First-principles data

r2SCAN+rVV10 gives Pb₃Nb₂ZrO₉ (space group P3̄m1, trigonal) a formation enthalpy of -2.4 eV atom⁻¹. r²SCAN gives cubic RbCdCl3 (space group Pm-3m) a formation enthalpy of -1.7 eV atom⁻¹. Experimentally, RbCdCl3 (Pnma) has a formation enthalpy of -856.3 kJ/mol (by solution calorimetry). MACE-MPA-0 (machine-learned potential) predicts that Mn₂GeSe₄ (space group I4̄2m, tetragonal) (under uniaxial strain of -2.4% in the [001] direction) has a volume per atom of 26 Å^3/atom. Experiment gives unstrained Mn2GeSe4 (Pnma) a volume of 23.35 Å³/atom (diffraction). PET-OMat-S (machine-learned potential) gives FeIrPt₆ (space group I4/mmm, tetragonal) (+2% (001) biaxial strain) a total energy per atom referenced to zero strain of 9.044 meV/atom and an average in-plane stress (tensile positive) of 4.737 GPa.